HSE06 hybrid DFT run on Ba2Sc2O5 (barium scandium oxide) in C2/m, in the unit cell of Sr2Sc2O5 finished: computed band gap = 4.75 eV
MGGAC run on SrCuSF in P4/nmm finished: onset of strong absorption (10 per μm) = 3.582 eV, reflectance at 589 nm = 16.07 %, refractive index at 589 nm = 2.338, extinction coefficient at 589 nm = 0.000, refractive index at 193 nm = 1.974, extinction coefficient at 193 nm = 0.716
PET-OMat-S (machine-learned potential) run on HgSnZnSe3 (mercury tin zinc selenide) in P3m1 (remark: without LO-TO splitting) finished: top optical phonon = 159 cm-1
vdW-DF3-opt2 run on intermetallic AuNi2InSn4 in P-3m1 finished: density of states within about 0.2 eV of the Fermi level = 0.422 states/eV per atom
HSE12 run on Cd4STe3 in P3m1 finished: volume = 32.7 Å³/atom
v2-sregTM run on ordered TaGa0.75Al0.25 in Pmm2 finished: density of states within about 0.2 eV of the Fermi level = 0.236 states/eV per atom
SevenNet-l3i5 (machine-learned potential) run on intermetallic MnCo7 in Fm-3m finished: energy of formation = 0.02 eV/atom
DFT (PBEsol) run on intermetallic Fe3Co2Ga3 in R3m, under 3 GPa pressure (remark: doubtful) finished: spin polarisation near the Fermi level = -18.89 %
SevenNet-0 (machine-learned potential) run on intermetallic Ni2CuSn in Fm-3m finished: volume = 13.3 Å³/atom; vs experimental value: volume = 13.05 Å³/atom (diffraction)
r2SCAN meta-GGA run on Hf2Zr6ON in Fm-3m, +0.5% [110] uniaxial strain finished: density of states within about 0.2 eV of the Fermi level = 0.773 states/eV per atom, energy relative to the unstrained cell = 0.278 meV/atom, uniaxial stress, positive in tension = 0.984 GPa
r2SCAN meta-GGA run on perovskite potassium tantalate, under +1.5% shear between [110] and [001] finished: energy relative to the unstrained cell = 0.957 meV/atom, shear stress = 1.609 GPa
PET-OMat-S (machine-learned potential) run on BeMnO2 (beryllium manganese oxide) in I-42d (remark: not the ground state) finished: volume = 9.9 Å³/atom
HSE06 hybrid DFT run on intermetallic LaCeCu2Sn2 in P-6m2 finished: density of states within about 0.4 eV of the Fermi level = 0.247 states/eV per atom, spin polarisation near the Fermi level = 13.41 %, largest spin moment on one atom = 1.017 μB
r2SCAN meta-GGA run on SnSi7C2Ge6 in R3m, -0.8% (0001) biaxial strain finished: volume = 19.0 Å³/atom
DFT (PBEsol) run on UMn2Ge2 in I4/mmm, +2.4% biaxial strain in the (001) plane finished: net moment = 1.12 μB/atom; vs experimental value: unstrained UMn2Ge2 (I4/mmm): saturation moment per atom = 1.23 μB (single crystal, pulsed-field magnetisation along the easy c axis)
r2SCAN+rVV10 run on Ba5Mn5O13 in P4/m, on the lattice of Sr5Mn5O13 finished: net moment = 0.83 μB/atom
evGW@r2SCAN run on cinnabar-type mercury selenide, under +3.6% shear between [11-20] and [1-100] finished: computed smallest direct gap = 1.729 eV, median energy of the optical transitions = 4.516 eV; vs experimental value: unstrained HgSe (F-43m): band gap = 0.0 eV (zero-gap material)
r2SCAN+rVV10+SOC run on C9Fe3O9Te2 in P-1, under 1 GPa pressure finished: volume = 15.2 Å³/atom; vs experimental value: C9Fe3O9Te2 (P-1) at ambient pressure: volume = 17.23 Å³/atom (diffraction)
DFT (PBEsol) run on PbTiAs2O8 in P-3 finished: density = 5.471 g/cm³, mean distance to the nearest neighbour = 1.820 Å, lattice constant a = 5.099 Å, lattice constant c = 7.183 Å, mean distance from the Pb site to its 12 nearest neighbours = 2.899 Å
DFT (PBEsol) run on RaPtCl6 (radium platinum chloride) in R-3m finished: onset of strong absorption (10 per μm) = 2.313 eV, reflectance at 589 nm = 23.52 %, refractive index at 589 nm = 2.864, extinction coefficient at 589 nm = 0.224, refractive index at 193 nm = 1.878, extinction coefficient at 193 nm = 0.353
vdW-DF-C09 run on Sr2Fe4GeP3 in Amm2 finished: density of states within about 0.2 eV of the Fermi level = 0.550 states/eV per atom
r2SCAN meta-GGA run on K6ZnCdH10 (potassium zinc cadmium hydride) in I-42m, +1% (001) biaxial strain finished: mean electron mass = 0.62 m_e
DFT (PBEsol) run on Mg2HgBeTe4 (magnesium mercury beryllium telluride) in P3m1 finished: energy of formation = -0.45 eV/atom
DFT (PBEsol) run on Sr4CaO5 in I4/m finished: shear modulus (Hill average) = 62.54 GPa, Young's modulus (Hill average) = 154.4 GPa, elastic constant C11 = 187.1 GPa, elastic constant C12 = 54.95 GPa, elastic constant C13 = 49.53 GPa